First-principles data

With DFT (r2SCAN), we obtain for ScCrTeO$_{6}$ (space group P321) (remark: the magnetic order is undecided) a magnetic moment per atom of 0.11 μB/atom.

With DFT (r2SCAN), we obtain for Y$_{2}$TeS$_{2}$ (space group Immm) an E$_{f}$ of -2.17 eV/atom.

With r2SCAN+rVV10, we obtain for Te$_{2}$O$_{5}$ (space group P2$_{1}$) a V/N of 13.8 Å³/atom. Experiment gives it a volume of 13.85 Å³/atom (diffraction).

With DFT (r2SCAN), we obtain for the (0001) surface of MgB (space group R-3m) a surface energy σ of 0.94 J m-2.

With r2SCAN+rVV10, we obtain for Ba$_{2}$Ag$_{3}$Ga (space group Imm2) an E$_{f}$ of -0.29 eV/atom.

With DFT (r2SCAN), we obtain for the Ba$_{2}$Ag$_{3}$InSn$_{4}$(110) surface (space group P$\bar{4}$m2) a work function of 3.60 eV.

With DFT (r2SCAN), we obtain for the Cu$_{5}$Au$_{4}$Al(02$\bar{1}$) surface (space group P$\bar{1}$) a work function of 4.93 eV.

Calculations on the Hf$_{2}$Sn(101) surface (space group Pnma) with DFT (r2SCAN) yield a surface energy σ of 1.71 J m-2.

Calculations on the LaAgSb$_{2}$(112) surface (space group P4/nmm) with DFT (r2SCAN) yield a work function of 4.13 eV.

With DFT (r2SCAN), we obtain for the La$_{6}$Ga$_{11}$TaO$_{28}$(11$\bar{1}$) surface (space group C2) (remark: perhaps lowered by a distortion) a surface energy σ of 1.25 J m-2.

Calculations on Ca$_{5}$VN$_{5}$ (space group Pbcm) with hybrid DFT (HSE06) yield a theoretical bandgap of 2.79 eV.

Calculations on Ruddlesden–Popper Sr$_{3}$Rh$_{2}$O$_{7}$ with r2SCAN, for the best-conducting or the mean polarisation yield an energy of the lowest-lying plasmon mode for the most conducting or the mean polarization of 0.80 eV.